{"compound": "ordered W0.8Mo0.2C", "space_group": "Cm", "system": "-3% uniaxial strain parallel to [010]", "method": "DFT-r2SCAN", "calculated bandgap energy [eV]": 0.00}
{"compound": "InAgTe2", "space_group": "P-42_1m", "system": "same cell size and shape as YAgTe2", "method": "DFT-r2SCAN", "calculated bandgap energy [eV]": 0.00, "expt.": "unstrained InAgTe2 (I-42d): band gap 0.96 eV"}